Computed values

With HSE06, we obtain for the (100) surface of La2FeAlO6 (I4/m) (8.1 Å film) (remark: not the ground state) a mean distance to the closest neighbouring atom of 1.979 Å, a slab thickness between the outermost nuclei of 7.439 Å and a shortest interatomic distance d_min of 1.810 Å.
Calculations on the (11-20) HfNbWC3 surface (No. 156) (7.9 Å film) with PBEsol yield a γ_surf of 3.29 J m-2.
Calculations on the (010) La2NiTiO6 surface (No. 14) (11.1 Å film) with r2SCAN+rVV10 yield an electron affinity of 3.44 eV.
Calculations on Pt substituting for Te (4-fold site) in Ga2Te5 (I4/m) (1 in 20) with HSE06 yield a calculated largest spacing between adjacent energy levels near the Fermi level of 1.699 eV and a calculated occupied-unoccupied gap of 1.699 eV. As measured, Ga2Te5 (I4/m) has a smallest direct gap of 1.36 eV (film, optical absorption corrected for scattering).
Calculations on the (111) L12 AgCu3 surface (No. 221) (4.3 Å film) with r2SCAN (remark: doubtful) yield an electron work function of 4.68 eV.
With HSE12s, we obtain for Sm2CrMoO8 (No. 119) (remark: doubtful: it includes the strain energy of another functional's geometry) an alloy formation enthalpy from the I41/amd parent compounds SmCrO4 and SmMoO4 of 64.29 meV/atom.
With MACE-MPA-0 (machine-learned potential), we obtain for ScRu2Ga2 (P4/mbm) (remark: doubtful: the cell is unstable against strain in DFT) a modulus of rigidity (Hill average) of 66.80 GPa, an isotropic Young's modulus in the Voigt–Reuss–Hill (VRH) scheme of 176.7 GPa, a C11 of 213.9 GPa, a C12 of 135.2 GPa, a C13 of 122.9 GPa and a C33 of 320.0 GPa.
With MACE-MPA-0 (machine-learned potential), we obtain for Ta2VO6 (Cm) a volume per atom of 12.0 Å³/atom. In experiments on Ta2VO6 (P42/mnm), the volume is 11.05 Å³/atom (diffraction).
With HSE06, we obtain for Cu-site Pb in LaCuZr2N4 (No. 11) (1 in 4) (remark: doubtful: it includes the strain energy of another functional's geometry) a substitutional energy of 4.31 eV.
Calculations on the (100) surface of AgCd2GaO4 (I-42m) (5.1 Å film) with PBEsol yield a γ_surf of 1.15 J m-2.
Calculations on CuAgSiSSe2 (No. 4) with PET-OMAD-S (machine-learned potential) yield a volume per atom of 20.7 Å³/atom.
With vdW-DF3-opt2, we obtain for an atomically thin sheet of Ge2ZrF8 (No. 12) (1 layer) a VBM depth below vacuum of 7.25 eV.